Computed values

## AlBN2 (Cm), (010) surface, 8.2 Å film
SevenNet-0 (machine-learned potential) results
E_surf: 1.29 J/m2

## GeBiSbTe4 (R3m)
rev-vdW-DF2 results
volume: 31.8 Å^3/atom

## iron pyrite (FeS2)
LDA results
remark: doubtful: it includes the strain energy of another functional's geometry
enthalpy of formation: -0.90 eV per atom
measured: formation enthalpy = -178 kJ/mol (pyrite, 298 K)

## bcc Mo
MACE-MPA-0 (machine-learned potential) results
v_L (polycrystal): 6.670 km/s
v_t (polycrystal): 3.278 km/s
θ_D from the mean sound velocity: 438.2 K
measured: longitudinal speed of sound = 6.25 km/s (polycrystal, 295 K), transverse speed of sound = 3350 m/s (298 K), Debye temperature = 380 K (bcc, 298 K)

## Fe2CoNi intermetallic (Cm), (010) facet, 5.0 Å film
LDA results
WF: 4.20 eV

## Co6Cu intermetallic (R-3m), (11-20) facet, 3.7 Å film
PBEsol results
average DOS within approximately ±0.2 eV of the Fermi level: 1.263 states/eV per atom
spin polarization near the Fermi level: -72.30 %
largest on-site spin moment: 1.886 Bohr magnetons

## ordered Mg0.25Cd0.5Zn0.25S (P3m1), neutral sulfur vacancy (next to 1 Cd and 3 Mg), 32-atom cell, from the pure elements
PBEsol results
defect formation enthalpy ΔH_f: 3.49 eV

## Fe3Sn intermetallic (Fm-3m), (110) facet, 8.4 Å film
rev-vdW-DF2 results
remark: doubtful: it includes the strain energy of another functional's geometry
E_surf: 1.69 J/m2

## rhombohedral graphite (C), neutral carbon interstitial, 32-atom cell, from the pure elements
LDA results
remark: doubtful: it includes the strain energy of another functional's geometry
defect formation enthalpy ΔH_f: 7.41 eV

## (010)-oriented ordered W0.75Mo0.25Si2 surface (Immm), 3.9 Å film
PBEsol results
average DOS within approximately ±0.2 eV of the Fermi level: 1.161 states/eV per atom

## SeS2 (C2)
PBE+D3(BJ) results
relative permittivity ε_r (electronic contribution, averaged over directions): 8.759
mean long-wavelength refractive index: 2.960

## (111)-oriented fcc Cu surface, 4.1 Å film
PBEsol+D3(BJ) results
average DOS within approximately ±0.2 eV of the Fermi level: 0.354 states/eV per atom

## purple plague (Al2Au)
LDA results
remark: doubtful
average DOS within approximately ±0.4 eV of the Fermi level: 0.339 states/eV per atom

## Hf2GeSiO8 (C2/m)
PBE results
average nearest-neighbor distance around Hf (CN = 6): 2.072 Å

## (110)-oriented B2 AlCo surface, 8.1 Å film
SevenNet-0 (machine-learned potential) results
E_surf: 2.03 J/m2

## titanium niobium nitride TiNbN2 (P-6m2)
r2SCAN results
average DOS within approximately ±0.2 eV of the Fermi level: 0.595 states/eV per atom
average electron speed at the Fermi level: 2.441 10⁵ m/s